DFT results

When Sn₂GeSi₇ (Cm, monoclinic) (-2% (010) biaxial strain) is calculated with PBEsol, the calculated minimum direct band gap is 0.340 eV.
We ran PBE on AlBiO₃ (C2/m, monoclinic) and found that its calculated minimum direct band gap is 1.544 eV.
We ran HSE06 on TiZrCa₂O₆ (P4/mmm, tetragonal) (with the lattice vectors of Pb₂ZrTiO₆) and found that its calculated minimum direct band gap is 3.909 eV.
When K2TaNbO6 (R3m) (+2.25% biaxial strain in the (0001) plane, other dimensions held) is calculated with PBE0@PBE, the calculated minimum direct band gap is 5.059 eV.
We ran HSE06 on Ge₂Si (Pmn2₁, orthorhombic) (uniaxially strained by -1.5% along [001]) (remark: doubtful: the step to a band edge, which was taken from another method's bands, may not hold here) and found that its calculated minimum direct band gap is 0.927 eV.
We ran HSE06 on SrC₂-II and found that its calculated minimum direct band gap is 3.784 eV.
When AlSc₃N₄ (P-6m2, hexagonal) is calculated with GW (G0W0 from PBEsol), the calculated minimum direct band gap is 2.920 eV.
We ran PW91 on LuAl3O6 (R3) and found that its calculated minimum direct band gap is 5.296 eV.
When GaAlIn₂O₆ (R3, rhombohedral) (-1% (0001) biaxial strain) is calculated with PBE0@PBE, the calculated minimum direct band gap is 4.330 eV.
We ran GW (G0W0 from PBEsol) on BC₂N (P222₁, orthorhombic) ((010) in-plane biaxial strain of -2.4%, no out-of-plane cell relaxation) and found that its calculated minimum direct band gap is 3.561 eV.
We ran GFN1-xTB (tight binding) on Y₃Si₆N₁₁ (P4bm, tetragonal) and found that its calculated minimum direct band gap is 0.478 eV.
We ran HSEsol on GaIn₂As₃ (I-4m2, tetragonal) and found that its calculated minimum direct band gap is 0.518 eV.
We ran HSE06@PBE on SnBaO₂ (P4mm, tetragonal) (with the lattice vectors of PbSnO₂) and found that its calculated minimum direct band gap is 2.146 eV.
When Al₄Te₂SeS (P3m1, trigonal) is calculated with LDA, the calculated minimum direct band gap is 1.169 eV.
When a sheet of MoSeTe is calculated with HSE06, the calculated minimum direct band gap is 1.909 eV.
We ran WC on BaCl₂ (P-62m, hexagonal) and found that its calculated minimum direct band gap is 4.715 eV.
Experimentally, BN (hexagonal (h-BN), P63/mmc) has a smallest direct gap of 6.45 eV (film, doped, 300 K, photocurrent excitation spectroscopy). When BN (Fmm2) (+4.5% biaxial strain in the (010) plane, other dimensions held) is calculated with HSE03, the calculated minimum direct band gap is 5.293 eV.
Measurements on ZrO2 (tetragonal, P42/nmc) find a smallest direct gap of 5.87 eV (film, nanostructure, 5 nm layers in Al2O3 nanolaminate, Al2O3 absorption subtracted, optical transmission and reflection). When ZrO₂ (P4₂/nmc, tetragonal) (uniaxially strained by +3% along [001]) is calculated with RPBE, the calculated minimum direct band gap is 4.259 eV.
When YLaO₃ (P3m1, trigonal) (+2.25% (10-10) biaxial strain) is calculated with HSE06@PBE, the calculated minimum direct band gap is 6.182 eV.
We ran PBE on a two-dimensional (2D) nanosheet of MoTe₂ (isotropic in-plane strain of +6%) and found that its calculated minimum direct band gap is 0.704 eV.
As measured, unstrained RuGe (B20 cubic, P213) has a band gap of 0.15 eV (ceramic, electrical resistivity). When B20 RuGe (+1% (111) biaxial strain) is calculated with GW (G0W0 from PBE) (remark: doubtful: the step to a band edge, which was taken from another method's bands, may not hold here), the calculated minimum direct band gap is 0.338 eV.
We ran GW (G0W0 from PBE) on B₃N₂P (Imm2, orthorhombic) (sheared by +3% between the [001] and [100] axes) and found that its calculated minimum direct band gap is 1.764 eV.
We ran PBE on SnSi₃O₈ (C2, monoclinic) and found that its calculated minimum direct band gap is 3.570 eV.
When NaCl-type NaH (-1.5% (001) biaxial strain) is calculated with PBE, the calculated minimum direct band gap is 4.493 eV.
When C (Fd-3m) is measured, the smallest direct gap is 7.12 eV (diamond, natural diamond, onset of direct absorption, optical absorption). We ran HSE06 on C (Fd-3m, cubic) and found that its calculated minimum direct band gap is 7.019 eV.
We ran HSE06 on TaCu₃Se₃S (R3m, rhombohedral) and found that its calculated minimum direct band gap is 3.074 eV.
We ran HSE06@PBE on MoLaMgKO₆ (F-43m, cubic) and found that its calculated minimum direct band gap is 3.856 eV.
When ZrAl₂BaO₆ (P2₁/m, monoclinic) is calculated with GLLB-SC, the calculated minimum direct band gap is 5.416 eV.
Experimentally, AlN (F-43m) has a smallest direct gap of 5.93 eV (film, spectroscopic ellipsometry). We ran PBE on AlN (Fm-3m, cubic) (-2% (111) biaxial strain) and found that its calculated minimum direct band gap is 6.068 eV.
We ran HSEsol on ScSi2NbO8 (I-4m2) and found that its calculated minimum direct band gap is 4.662 eV.
Experimentally, unstrained BeO (P63mc) has a band gap of 10.6 eV. When wurtzite BeO (P6₃mc, hexagonal) (+0.5% (0001) biaxial strain) is calculated with GW (G0W0 from PBEsol), the calculated minimum direct band gap is 10.25 eV.
We ran vdW-DF2 on K₂SbNbO₆ (Pm, monoclinic) (sheared by +3% between the [100] and [010] axes) and found that its calculated minimum direct band gap is 1.424 eV.